r²SCAN+rVV10 run on Cs₂MgCl₄ (Pnma, orthorhombic) (remark: without LO-TO splitting) finished: highest zone-center phonon = 398 cm-1
DFT-r2SCAN run on Ag₂Cr₂RhS₆ (C2/m, monoclinic) (remark: without LO-TO splitting) finished: highest zone-center phonon = 389 cm-1
DFT-r2SCAN run on HfTiN₂ (P4/mmm, tetragonal) (remark: without LO-TO splitting) finished: highest zone-center phonon = 563 cm-1
r²SCAN+U run on BaLa2Cr2TiO9 (Cmmm) (remark: without LO-TO splitting) finished: highest zone-center phonon = 756 cm-1
DFT-r2SCAN run on InF2 (C2/m) (remark: without LO-TO splitting) finished: highest zone-center phonon = 407 cm-1
DFT-r2SCAN run on InCrO4F (C2/m) (remark: has imaginary modes; without LO-TO splitting) finished: highest zone-center phonon = 991 cm-1
r²SCAN+rVV10 run on Tl2PtCl6 (Fm-3m) (remark: without LO-TO splitting) finished: highest zone-center phonon = 350 cm-1
r²SCAN+rVV10 run on BaSrMnSe₃ (Pnma, orthorhombic) (remark: without LO-TO splitting) finished: highest zone-center phonon = 236 cm-1
DFT-r2SCAN run on ZrGeO₄ (I4₁/amd, tetragonal) (remark: without LO-TO splitting) finished: highest zone-center phonon = 908 cm-1 [experiment: ZrGeO4 (I41/a): highest zone-centre phonon 802 cm⁻¹ (powder, Raman spectroscopy)]
DFT-r2SCAN run on Ba2AgScO4 (P4/mmm) (remark: without LO-TO splitting) finished: highest zone-center phonon = 609 cm-1
DFT-r2SCAN run on BiCu2F6 (C2/m) (remark: without LO-TO splitting) finished: highest zone-center phonon = 445 cm-1
r²SCAN+rVV10 run on WTe₂ (P-6m2, hexagonal) (remark: without LO-TO splitting) finished: highest zone-center phonon = 247 cm-1